Calculated properties

As measured, ZrN (Fm-3m) has a resistivity of 21.1 μΩ cm (298 K). Within r²SCAN, cubic zirconium nitride is found to have an electrical resistivity at 300 K of 15 micro-ohm cm.
HfMoVC2 (R3m) was studied in PBEsol, where its electrical resistivity at 300 K equals 22 micro-ohm cm.
Within PBEsol, B2 RhAl (Pm-3m) (-1.5% uniaxial strain along [111]) is found to have an electrical resistivity at 300 K of 4 micro-ohm cm.
Within PBEsol, TiMoN (I4_1md) (at the lattice parameters of TiMoC) (remark: doubtful) is found to have an electrical resistivity at 300 K of 150 micro-ohm cm.
B2 TiRu was studied in r²SCAN, where its electrical resistivity at 300 K equals 5 micro-ohm cm.
ordered Ti0.25Zr0.75N (P4/mmm) (at the lattice parameters of HfZr3N4) was studied in PBEsol, where its electrical resistivity at 300 K equals 34 micro-ohm cm.
Within PBEsol, NbTi2C3 (P-3m1) is found to have an electrical resistivity at 300 K of 18 micro-ohm cm.
In the lab, unstrained Pd (fcc, Fm-3m) shows a resistivity of 10.2 μΩ cm (298 K). face-centered cubic palladium ((001) in-plane biaxial strain of +2.25%, no out-of-plane cell relaxation) was studied in r²SCAN, where its electrical resistivity at 300 K equals 12 micro-ohm cm.
Within PBEsol, WMo2 (P-3m1) is found to have an electrical resistivity at 300 K of 5 micro-ohm cm.
sudburyite (palladium antimonide) (biaxially strained by +3% in the (0001) plane) was studied in PBEsol, where its electrical resistivity at 300 K equals 17 micro-ohm cm.
Experimentally, Ti2CGe (211 MAX phase, P63/mmc) at ambient pressure has a resistivity of 30 μΩ cm (300 K). Within PBEsol, Ti2CGe MAX phase (at 3 gigapascals) is found to have an electrical resistivity at 300 K of 15 micro-ohm cm.
NbRu2Al (P4/mmm) was studied in PBEsol, where its electrical resistivity at 300 K equals 13 micro-ohm cm.
Within r²SCAN, B2 ScMg (Pm-3m) is found to have an electrical resistivity at 300 K of 22 micro-ohm cm.
Within PBEsol, Ti2RuAl (P4/mmm) (at the lattice parameters of Ti2RuCu) is found to have an electrical resistivity at 300 K of 45 micro-ohm cm.
As measured, Ti (P63/mmc) has a resistivity of 39 μΩ cm (polycrystal, 273 K, handbook value). Within PBEsol, omega-titanium is found to have an electrical resistivity at 300 K of 51 micro-ohm cm.
ZrLi (Pm-3m) was studied in PBEsol, where its electrical resistivity at 300 K equals 34 micro-ohm cm.
In the lab, K (Im-3m) shows a resistivity of 7.19 μΩ cm (293 K). potassium (Im-3m) was studied in r²SCAN, where its electrical resistivity at 300 K equals 3 micro-ohm cm.
Measurements on TaN (P-62m) find a resistivity of 128 μΩ cm (ε). TaN (P-62m) was studied in PBEsol, where its electrical resistivity at 300 K equals 11 micro-ohm cm.
Experimentally, Ti2CS (P63/mmc) has a resistivity of 52 μΩ cm (MAX phase, 300 K, residual resistivity ratio 2.3). Within PBEsol, Ti2CS MAX phase is found to have an electrical resistivity at 300 K of 15 micro-ohm cm.
Experimentally, In (I4/mmm) has a resistivity of 8.75 μΩ cm (293 K). Within r²SCAN, In (Cmce) is found to have an electrical resistivity at 300 K of 18 micro-ohm cm.
In the lab, Na (Im-3m) shows a resistivity of 4.35 μΩ cm (conductivity). Within r²SCAN, body-centered cubic sodium is found to have an electrical resistivity at 300 K of 3 micro-ohm cm.
As measured, TiH2 (Fm-3m) has a resistivity of 71 μΩ cm (polycrystal, 298 K, AC impedance at 10 Hz). epsilon-titanium hydride was studied in r²SCAN, where its electrical resistivity at 300 K equals 23 micro-ohm cm.
Experimentally, YB2 (P6/mmm) has a resistivity of 39 μΩ cm (300 K). AlB2-type yttrium diboride was studied in r²SCAN, where its electrical resistivity at 300 K equals 15 micro-ohm cm.
Ti2Ga (P6_3/mmc) ((0001) in-plane biaxial strain of -4.5%, no out-of-plane cell relaxation) was studied in PBEsol, where its electrical resistivity at 300 K equals 41 micro-ohm cm.